Calculated properties

Q: What does r²SCAN give for the (1 0 0) face of monoclinic Ti8AlSb2 in C2/m, no. 12 (13.3 Å thick)?
A: The calculated band-gap energy is 0.00 eV.

Q: What does HSE give for a (11-20) surface slab of YAu2In (≈9-Å-thick layer, indices in the ordered crystal's lattice basis)?
A: The calculated band-gap energy is 0.00 eV.

Task: estimate the HSE06+D3 result for a 2D sheet of monoclinic N2S3Cl2 in P21, no. 4 (layer count 2).
Answer: calculated band-gap energy 2.47 eV

Task: estimate the HSE result for the (0 1 0) face of orthorhombic Mg2YAu in Cmcm, no. 63 (15.2 Å thick).
Answer: calculated band-gap energy 0.00 eV

Q: What does HISS give for the (010) surface of Hf5Zn in Cmmm (19.4 Å film)?
A: The calculated band-gap energy is 0.00 eV.

Q: What does HSE12s give for the (1 0 0) face of tetragonal Ga3Al2N2P3 in I-4m2, no. 119 (5.4 Å thick) (remark: doubtful: the cells may differ in a second way, such as a distortion that only some of them made, so their differences needn't come from the stated change)?
A: The calculated band-gap energy is 0.25 eV.

In the lab, bulk FeAl (Pm-3m) shows a band gap of 0 eV (metallic, no gap).
Q: What does HSE give for the (0 0 1) face of orthorhombic FeAl in Imma, no. 74 (8.2 Å thick)?
A: The calculated band-gap energy is 0.00 eV.

Q: What does GGA-PBEsol give for the (1 0 0) face of tetragonal Hg5S2Se2Te in I-4m2, no. 119 (6.5 Å thick)?
A: The calculated band-gap energy is 0.47 eV.

Q: What does HISS give for hexagonal Ti6CuTe2 in P-62m, no. 189?
A: The calculated band-gap energy is 0.00 eV.

Q: What does HSE12s give for the (11-20) face of rhombohedral Ni3Fe in R-3m, no. 166 (3.7 Å thick)?
A: The calculated band-gap energy is 0.00 eV.

Task: estimate the HISS result for the (1 1 0) face of monoclinic AgAu3Sn in C2/c, no. 15 (9.1 Å thick).
Answer: calculated band-gap energy 0.00 eV

Task: estimate the HSE result for the (0 0 1) face of cubic Rh4InSe8 in F-43m, no. 216 (15.8 Å thick).
Answer: calculated band-gap energy 0.00 eV

Task: estimate the DFT-LDA result for SrMnSi in P4/nmm.
Answer: calculated band-gap energy 0.00 eV

Task: estimate the sX-LDA result for the (110) surface of Fr2NaAlCl6 in Fm-3m (10.9 Å film).
Answer: calculated band-gap energy 4.46 eV

Task: estimate the SOGGA result for the (1 0 0) face of beta-RbCrCl3 (6.0 Å thick) (remark: not the ground state).
Answer: calculated band-gap energy 0.33 eV

Task: estimate the HISS result for the (0 1 0) face of monoclinic InAl3As3Sb in Cm, no. 8 (6.3 Å thick).
Answer: calculated band-gap energy 1.10 eV